In2NSb (space group P-4m2) / r2SCAN / density ρ 6.319 g/cc / mean nearest-neighbour distance 2.392 Å / length of lattice vector a 3.969 Å / lattice constant c 6.096 Å / avg. NN distance at the N site (4 neighbors) 2.256 Å
Nb4CN3 (space group R-3m, rhombohedral) / PBEsol / mean atomic volume 10.7 Å^3/atom
Fe3Sn (space group P6_3/mmc, hexagonal), no spin / RPBE / mean density of states in a window of roughly ±0.2 eV centred on EF 2.947 states/eV per atom
PbCdS2 (space group P3m1, trigonal), at 1 GPa / PBE / (V − V0)/V0 -2.458 %
1T-hafnium diselenide / LAK / calculated Eg^dir 1.841 eV; vs expt.: smallest direct gap 2.02 eV (1T, reflectivity)
Mo2Co (space group Fm-3m), at 16 GPa / PBEsol / calculated Eg 0.00 eV
HfNbN2 (space group C2) / r2SCAN / mean density of states in a window of roughly ±0.4 eV centred on EF 0.317 states/eV per atom / energy relative to the ordered C2/m structure 32.69 meV/atom
ZrHfCN (space group Cm, monoclinic), +2% biaxial strain in the (010) plane / r2SCAN / mean atomic volume 12.6 Å^3/atom
ordered Hf0.5Zr0.5O2 (space group P2_1, monoclinic) / RPBE / calculated Eg^dir 3.892 eV
Sr2PbSnO6 (space group Fm-3m, cubic) / SevenNet-0 (machine-learned potential) / formation enthalpy -1.92 eV atom⁻¹
δ-WN (space group P-6m2), on the lattice of WC / PBEsol / c13 263.5 GPa / c33 739.3 GPa / c44 112.9 GPa / Poisson's ratio (Hill) 0.307 / longitudinal wave speed cL in a polycrystal 6.091 km s⁻¹ / isotropic aggregate VS 3.215 km s⁻¹
Mo3NbN4 (space group Pm-3m) / WC / formation enthalpy -0.66 eV atom⁻¹
GeSe, sheet, +3% biaxial strain in its plane / PBE / calculated Eg^dir 1.143 eV
In2Cu (space group Fm-3m) / PBE / formation enthalpy 0.05 eV atom⁻¹
YNbSe4 (space group Cmc2_1, orthorhombic), at 1.5 GPa / PBE / mean atomic volume 24.7 Å^3/atom
MoSeTe (space group R3m, rhombohedral) / rev-vdW-DF2 / average electron effective mass 0.54 m_e